Simulation summary

Formula & Space group & System & Method & EA [eV] & measured \\
\hline
GaCuBr$_{4}$ & P2/m & two-dimensional crystal, 1L & DFT-HSE06 & 4.51 & - \\
hexagonal GdCl$_{3}$ & - & (0001) surface plane, 6.1 Å thin film & DFT-PBEsol & 5.32 & - \\
Li$_{3}$PS$_{4}$ & I-42m & (100) surface plane, 8.3 Å thin film & PW91 & 3.74 & - \\
AlGa$_{2}$Sb$_{3}$ & P3m1 & (11-20) surface plane, 6.6 Å thin film & DFT-PBEsol & 4.55 & - \\
NbS2Br2 & P-1 & sheet, 2 layers & r²SCAN+D3(BJ) & 3.99 & - \\
rock-salt RbH & - & (110) surface plane, 6.3 Å thin film & revPBE+D3(BJ) & 0.52 & - \\
γ-InSe & R3m & sheet, 1 layer & PBE+D4 & 4.39 & InSe (layered, R3m): electron affinity 4.45 eV (few layers) \\
HgCd$_{2}$STe$_{2}$ & Imm2 & (010) surface plane, 8.9 Å thin film & HSE06@PBE & 4.29 & - \\